DFT results

| formula | symmetry | system | measured | functional | theoretical direct band gap [eV] |
|---|---|---|---|---|---|
| ZnMg$_{5}$O$_{6}$ | C2/m | uniaxial strain ε = -3.6% along [100] | - | HSE06@PBE | 5.884 |
| AgRhCs$_{4}$C$_{4}$ | P$\bar{3}$m1 | - | - | optB88-vdW | 0.892 |
| brizziite (sodium antimonate) | - | - | band gap 3.6 eV (ilmenite) | B3LYP | 5.079 |
| CuK$_{5}$Se$_{3}$ | P$\bar{6}$2m | lattice parameters set to K$_{5}$NaSe$_{3}$ values | - | revPBE+D3(BJ) | 0.864 |
| Ta$_{2}$O$_{5}$ (tantalum pentoxide) | I4/mmm | at 20 GPa | Ta2O5 (Amm2) at ambient pressure: band gap 4.0 eV (powder, diffuse reflectance) | HSE06@PBE | 3.451 |
| K$_{4}$Cl$_{3}$Br | Pmmm | biaxially strained by -2.4% in the (010) plane | - | LDA | 4.447 |
| SiGeO$_{4}$ | Cmmm | (001) biaxial strain, ε$_{∥}$ = -2.25%, ε$_{⊥}$ = 0 | - | HSE06@PBE | 5.683 |
| Pb2SSe | P-4m2 | - | PbS0.5Se0.5 (alloy, Fm-3m): band gap 0.33 eV (300 K) | HSE06 | 1.517 |
| GaBAs$_{2}$ | R3m | - | - | PBE+D3 | 0.225 |
| rock salt silver chloride | Fm$\bar{3}$m | - | smallest direct gap 5.1 eV (roughly, at an unstated temperature, from the absorption edge) | PBEsol | 3.074 |
| Ge$_{3}$Si$_{5}$ | Pmm2 | - | - | revPBE | 0.591 |
| Ti$_{2}$SnO$_{6}$ | C2 | (001) biaxial strain, ε$_{∥}$ = +1.5%, ε$_{⊥}$ = 0 | - | B3LYP+D3(BJ)-ATM | 5.570 |
| Zr$_{2}$PbSrO$_{6}$ | I4mm | - | - | optB88-vdW | 3.380 |
| GaInN$_{2}$ | P$\bar{4}$m2 | - | In0.5Ga0.5N (alloy, wurtzite, P63mc): band gap 1.75 eV (film, 295 K, optical absorption) | HSE06@PBE | 1.145 |
| LuYSi$_{2}$O$_{7}$ | C2 | biaxially strained by +0.8% in the (001) plane | - | vdW-DF2 | 4.593 |
| Cd$_{2}$Pb$_{3}$Se$_{5}$ | C2/m | biaxially strained by -2% in the (001) plane | - | WC | 0.962 |